Formula  Space group  System  experiment  Theory  Result
CsCuO₂  Cmcm  biaxially strained by -1.5% in the (001) plane  unstrained CsCuO2 (Cmcm): volume = 21.59 Å³/atom (diffraction)  PET-MAD-S 1.6 (machine-learned potential)  volume 21.2 Å³/atom
CdCl₄Ni  I-4  -  -  GGA-PBE  magnetic moment 0.33 μB/atom